DFT-PBEsol predicts that thortveitite-type Y₂Si₂O₇ (+1.5% [010] uniaxial strain, lateral dimensions fixed) has a theoretical band gap of 4.75 eV.
LAK gives a sheet of HfTiAs2Br2 a theoretical band gap of 1.63 eV.
DFT-PBE predicts that Pb₂ZrTiO₆ in P4/mmm (at 9 gigapascals) has a theoretical band gap of 1.66 eV.
GFN1-xTB (tight binding) gives a 2D slab of MoS₂ (biaxial strain ε∥ = -2%) a theoretical band gap of 0.00 eV.
HSE06+D3(BJ) gives MgCd₂HgTe₄ in Cm (-1.2% strain applied along the [001] axis) a theoretical band gap of 1.48 eV.
DFT-HSE06 predicts that antifluorite Mg2Ge in Fm-3m (on the lattice of Mg2Si) has a theoretical band gap of 0.51 eV. In the lab, unstrained Mg2Ge (Fm-3m) shows a band gap of 0.57 eV (optical indirect gap).
PBE0@PBE predicts that Mg₃CdF₈ in Cmmm (+4.5% [100] uniaxial strain, lateral dimensions fixed) has a theoretical band gap of 7.69 eV.
DFT-PBE predicts that Ti3Co3Ge2Si in P-6 (-1% biaxial strain in the (0001) plane) has a theoretical band gap of 0.00 eV.
HSE06@PBE predicts that AlInN₂ in R3̄m (+1.5% strain applied along the [0001] axis) has a theoretical band gap of 3.11 eV. When Al0.5In0.5N (alloy, wurtzite, P63mc) is measured, the optical gap is 2.56 eV (film, sputtered on sapphire, degenerate n-type 10^20-10^21 cm-3, Burstein-Moss shifted).
GW (G₀W₀@PBE) gives Rb₂Te in P6₃/mmc a theoretical band gap of 2.96 eV. When Rb2Te (phase not stated) is measured, the band gap is 3.3 eV.
DFT-PBE predicts that LaN3O6 in R3m (-3.6% biaxial strain in the (0001) plane, other dimensions held) has a theoretical band gap of 2.22 eV.
DFT-HSE06 predicts that triclinic CuWO4 in P-1 has a theoretical band gap of 2.81 eV. Measurements on it find a band gap of 2.25 eV.
DFT-PBE predicts that GeMoO5 in Pmn21 (+3% uniaxial strain along [010]) has a theoretical band gap of 0.00 eV.
r2SCAN+rVV10 gives NbMo₂C₃ in P6̄2m (at 10 gigapascals) a theoretical band gap of 0.00 eV.
DFT-PBE predicts that a 2D slab of Mg₂GeSe₆S has a theoretical band gap of 1.48 eV.
WC gives ScLuGa₂O₆ in P3̄m1 (lattice fixed to that of ScLuAl₂O₆) a theoretical band gap of 2.70 eV.